First-principles data

In the lab, Al0.75Ga0.25N (alloy, wurtzite, P63mc) shows a band gap of 5.25 eV (film, 300 K, deep-UV photoluminescence). GaAl3N4 in R3m was studied in hybrid DFT (HSE06), where its calculated bandgap energy equals 4.20 eV.